HSE06 predicts that CV2 (P-3m1) (uniaxial strain ∥ [0001]: +2.4%) has a volume of 10.6 Å^3/atom. In the lab, unstrained CV2 (Pbcn) shows a volume of 10.99 Å³/atom (diffraction).
SOGGA gives GaTi6Zn (Pm-3) a lowest zone-center optical phonon frequency (negative if imaginary) of 149.8 cm⁻¹.